Compound	Space group	System	Method	Shear modulus [GPa]	Young's modulus [GPa]	experimental value
Nb3S5	P1, No. 1	-	r²SCAN+rVV10	66	161	-
GaPdSr2	R3m, No. 160	-	r²SCAN+rVV10	7	18	-
Se4Sn5	P21/c, No. 14	-	r²SCAN+rVV10	11	29	-
Zr4AsTe5	Cm	-	r²SCAN+rVV10	38	92	-
CdSnAsP	I212121	-	r²SCAN+rVV10	28	73	-
ScHf3N4	Cmmm	-	r2SCAN meta-GGA	181	442	-
AlGa10ZnZr4	Pmm2, No. 25	-	r²SCAN+rVV10	82	198	-
perovskite CaCrO3	-	-	r2SCAN meta-GGA	109	276	-
B2Ir3Sm	P6/mmm, No. 191	-	r2SCAN meta-GGA	126	324	-
In2V2O7	Fd-3m	-	r2SCAN meta-GGA	60	165	-
Bi2Pb4Te7	R-3m, No. 166	-	r²SCAN+rVV10	22	55	-
Ca6Co3O12Rh	R-3, No. 148	-	r²SCAN+U	64	164	-
ScHf5N6	C2/m	-	DFT-LDA	182	452	-
Sc2Ge2O7	Fd-3m	-	r2SCAN meta-GGA	137	344	-
CsSc(SeO3)2	P63	-	r²SCAN+rVV10	25	62	-
AsPoRh	P213, No. 198	-	r²SCAN+rVV10	71	180	-
PtSc2Si	Amm2, No. 38	-	r²SCAN+rVV10	53	137	-
Ge7InZr4	I-4m2, No. 119	-	r2SCAN meta-GGA	75	185	-
CrFeO6Te	P42nm, No. 102	-	r²SCAN+U	108	277	-
cubic CZr2	-	-	r2SCAN meta-GGA	73	185	-
Be15CoO16	Cm, No. 8	-	r2SCAN meta-GGA	146	359	-
O4PPr	I41/amd, No. 141	-	r2SCAN meta-GGA	45	120	O4PPr (P21/c): shear modulus = 64 GPa (polycrystal), Young's modulus = 164 GPa (polycrystal)
La2MgNiO6	R-3, No. 148	-	r2SCAN meta-GGA	76	198	-
Sn3As4	P-43m	-	r²SCAN+rVV10	26	66	-
HfMoSi	Pnma, No. 62	-	r2SCAN meta-GGA	113	286	-
AsNSr3	Pm-3m, No. 221	-	r2SCAN meta-GGA	43	101	-
2H-SiC	P63mc	-	r2SCAN meta-GGA	201	466	SiC (phase not stated): shear modulus = 170 GPa (ceramic, sintered plate, average of nine points, ultrasonic pulse-echo); SiC (α, P63mc): Young's modulus = 450 GPa (pressureless-sintered dense commercial ceramic)
Re4ThZr	P-3m1, No. 164	non-spin-polarized	r2SCAN meta-GGA	34.8	99.3	-
U2Ru2Sn	P4/mbm	-	r2SCAN meta-GGA	32	89	-
Lu2CoGa3	P-3m1	-	r²SCAN+rVV10	66	162	-
B4C16N16ReZn	P-3m1, No. 164	-	r²SCAN+rVV10	9	24	-
DyRhZn	Pnma, No. 62	-	r2SCAN meta-GGA	33	90	-